Computed values

[RPBE] Zr2CN [R-3m], +1% isotropic strain within the (0001) plane: volume = 13 Å³ per atom
[rev-vdW-DF2] WMoSe3Te [P3m1], -0.75% uniaxial strain along [11-20]: volume = 22 Å³ per atom
[r2SCAN] K2PdBr3Cl [Amm2]: volume = 33 Å³ per atom
[r2SCAN] BaPbGe2O6 [P4/mmm]: volume = 12 Å³ per atom
[MACE-MPA-0 (machine-learned potential)] Bi4O4SeTe [C2/m]: volume = 20 Å³ per atom
[PBE+D3(BJ)] ZnGeN2 (zinc germanium dinitride) [P-6m2]: volume = 13 Å³ per atom [observed: ZnGeN2 (Pna21): volume = 11.40 Å³/atom (diffraction)]
[PBEsol] MgSc2V2Cd [Cmmm], +0.8% isotropic strain within the (001) plane: volume = 19 Å³ per atom
[MACE-MPA-0 (machine-learned potential)] Mn2Rh2SbAs3 [Pm]: volume = 16 Å³ per atom
[revTPSS] ordered Sn0.5Ge0.5 [R-3m], +2% isotropic strain within the (0001) plane: volume = 30 Å³ per atom
[r2SCAN] PbSn3S4 [R-3m], under 6 GPa: volume = 23 Å³ per atom
[LDA] SrZrC2I2 [Cm], +0.8% biaxial strain in the (001) plane: volume = 23 Å³ per atom
[PBE] modified-fluorite ruthenia, under 3 GPa: volume = 10 Å³ per atom [observed: RuO2 (P42/mnm) at ambient pressure: volume = 10.45 Å³/atom (diffraction)]
[PBE] B8N7P [Cm]: volume = 7 Å³ per atom
[PET-OMat-S (machine-learned potential)] FeCoSi [P-3m1], +1.2% biaxial strain in the (0001) plane: volume = 11 Å³ per atom
[PBEsol] In6P3As2Sb [P3m1]: volume = 28 Å³ per atom
[GFN1-xTB (tight binding)] In4P3As [R3m], -2% biaxial strain in the (0001) plane: volume = 26 Å³ per atom
[GFN1-xTB (tight binding)] Ga2Al2PAs3 [R3m]: volume = 22 Å³ per atom
[SevenNet-0 (machine-learned potential)] Zr3Sc5Si8 [C2]: volume = 18 Å³ per atom
[EAM (force field)] Fe6PtNi [P4/mmm], +0.75% uniaxial strain along [110] (remark: doubtful: it relaxed to a cell whose proportions differ from the given one's by over 8%): volume = 12 Å³ per atom
[PET-OMAD-S (machine-learned potential)] ZrSi2O6 [C222], -4.5% isotropic strain within the (100) plane: volume = 16 Å³ per atom
[PET-OMat-S (machine-learned potential)] ordered Si0.5Ge0.5 [R3m]: volume = 22 Å³ per atom
[PBEsol] CuPt-ordered In2PAs [R3m]: volume = 27 Å³ per atom
[MACE-MPA-0 (machine-learned potential)] Re3Si [Pm-3n]: volume = 14 Å³ per atom
[r²SCAN+rVV10] MgSO [R3m], +0.8% biaxial strain in the (0001) plane: volume = 15 Å³ per atom